DFT results

Compound, Symmetry, Case, Functional, Remark, Result, observed
rhombohedral H3Cu2O3Cl, "R-3m, #166", +1.6% biaxial strain in the (10-10) plane, DFT (r2SCAN), -, cell parameter along the c axis 13.97 Å; mean distance to the closest neighbouring atom 1.332 Å, "unstrained H3Cu2O3Cl (R-3m): a = 6.827, c = 14.041 Å (diffraction)"
cubic Ca2ZrTiO6, "Fm-3m, #225", -, DFT-PBEsol, -, crystallographic density Dx 4.189 g/cm³; mean distance to the closest neighbouring atom 2.116 Å; unit-cell parameter a 7.936 Å; mean Ca-site bond distance (CN = 12) 2.806 Å, -
trigonal MoTiS2Se2, "P3m1, #156", -, PBE+D3(BJ), -, calculated Eg 0.00 eV, -
monoclinic Li2TaNbO6, "C2, #5", "+1.5% uniaxial strain along [010], other dimensions held", DFT-PBE, -, mean distance to the closest neighbouring atom 1.981 Å; d_min(Li–first shell) 2.037 Å; longest center-to-vertex distance in the Li coordination polyhedron 2.098 Å, -
fcc elemental tin, -, -, PBE+D3(BJ), -, atomic volume 27.4 Å³ per atom, Sn (I41/amd): volume 27.05 Å³/atom (diffraction)
orthorhombic ordered Ge0.375Si0.625, "Cmm2, #35", "+1.6% uniaxial strain along [010], other dimensions held", DFT (r2SCAN), -, min. optical phonon freq. at Γ (imag. as negative) 100.6 1/cm, -
SrFeO2, P4/mmm, -, DFT-PBEsol, -, net spin moment 0.75 Bohr magnetons per atom, -
AuInSn, Amm2, -, DFT (LDA), -, electronic DOS in a window of about ±0.4 eV centered on the Fermi energy 0.391 states/eV per atom, -
orthorhombic Cd3HgSTe3, "Ima2, #46", -, DFT (LDA), -, crystallographic density Dx 6.514 g/cm³; mean distance to the closest neighbouring atom 2.622 Å; unit-cell parameter a 8.844 Å; length of lattice vector b 8.808 Å; cell parameter along the c axis 12.47 Å, -
Pb2CrMoTe6, -, sheet, DFT-PBE, -, electronic DOS in a window of about ±0.2 eV centered on the Fermi energy 0.673 states/eV per atom; spin polarization P close to the Fermi level 11.79 %; maximum site-projected spin moment 2.538 Bohr magnetons, -
rhombohedral BiFeO3, R3c, -, DFT-PBE, -, formation energy from the elements -1.21 eV/atom, -
cubic BeY3PS4, "P-43m, #215", "-4.5% biaxial strain in the (001) plane, other dimensions held", DFT-PBEsol, -, calculated Eg 1.43 eV, -
rhombohedral Zr2Nb2CrC5, "R-3m, #166", -, DFT-PBE, doubtful, electronic DOS in a window of about ±0.2 eV centered on the Fermi energy 0.596 states/eV per atom, -
IrNiSi4, R-3m, -, DFT (LDA), -, electronic DOS in a window of about ±0.2 eV centered on the Fermi energy 0.228 states/eV per atom, -
rhombohedral ordered HgS0.5Se0.5, "R3m, #160", on the lattice of Cd2SSe, PET-OMAD-S (machine-learned potential), -, stiffness matrix element C44 10.08 GPa; Poisson's ratio (Hill) 0.403; polycrystalline longitudinal sound velocity 3.081 km/s; polycrystalline shear wave velocity 1.241 km/s; Debye temperature from elastic constants 140.6 K, -
cubic Ca3AsSb, "Pm-3m, #221", +2.4% uniaxial strain along [110], PBE0, -, calculated min. direct gap 1.527 eV, -
trigonal WMoSeSTe2, "P3m1, #156", "+1.6% uniaxial strain along [11-20], other dimensions held", DFT (LDA), -, hole effective mass (harmonic mean over directions) 1.044 m₀, -
hexagonal Ni2Cu3Al3, "P-6m2, #187", -, MACE-MPA-0 (machine-learned potential), -, shear modulus (VRH average) 53.62 GPa; E_Hill 141.3 GPa; stiffness matrix element C11 211.1 GPa; stiffness matrix element C12 117.0 GPa; stiffness matrix element C13 60.02 GPa; stiffness matrix element C33 269.4 GPa, -
tetragonal ZnSnO2, "P4mm, #99", -, PBE+D3(BJ)+U, without LO-TO splitting, maximum zone-center phonon frequency (no LO-TO splitting) 529 1/cm, -
rhombohedral In2Ga2AlN5, "R3m, #160", -, DFT (LDA), doubtful, hole effective mass (harmonic mean over directions) 0.648 m₀, -
cubic Ni4TiGeO8, "F-43m, #216", -, DFT (r2SCAN), -, maximum site-projected spin moment 1.639 Bohr magnetons, -
monoclinic Ge11C, "Cm, #8", -, SevenNet-0 (machine-learned potential), -, formation energy from the elements 0.19 eV/atom, -
HfPtS4, P2/m, -, HSE06@PBE, -, calculated min. direct gap 1.732 eV, -
trigonal LaBiAl2O6, "P-3m1, #164", -, DFT (r2SCAN), -, crystallographic density Dx 6.265 g/cm³; mean distance to the closest neighbouring atom 1.960 Å; unit-cell parameter a 3.627 Å; cell parameter along the c axis 11.58 Å; mean Bi-site bond distance (CN = 6) 2.368 Å, -
CdAl2Se4, Fd-3m, -, SCAN, -, formation energy from the elements -0.89 eV/atom, -
trigonal WSSe, "P-3m1, #164", -, SevenNet-l3i5+D3(BJ) (machine-learned potential), -, atomic volume 18.8 Å³ per atom, -
tetragonal KScHf2O6, "I-42m, #121", -, MACE-MPA-0 (machine-learned potential), -, formation energy from the elements -3.28 eV/atom, -
hexagonal LiAuTe, "P6_3/mmc, #194", -, PBE+D3(BJ), doubtful: it relaxed to a cell whose proportions differ from the given one's by over 8%; without LO-TO splitting, maximum zone-center phonon frequency (no LO-TO splitting) 280 1/cm, -
orthorhombic IrMnO4, "Cmmm, #65", -, RPBE, not the ground state, net spin moment 0.40 Bohr magnetons per atom, -
orthorhombic GeSi2N4, "Imma, #74", +2.25% shear strain between [010] and [001], GFN1-xTB (tight binding), -, energy relative to the unstrained structure 2.603 meV per atom; shear stress component 3.931 GPa, -
2H-Si0.5Ge0.5, -, -1.2% uniaxial strain along [0001], MACE-MPA-0 (machine-learned potential), -, atomic volume 21.7 Å³ per atom, -
WVSi4, P4/mmm, -, r²SCAN+rVV10, -, formation energy from the elements -0.38 eV/atom, -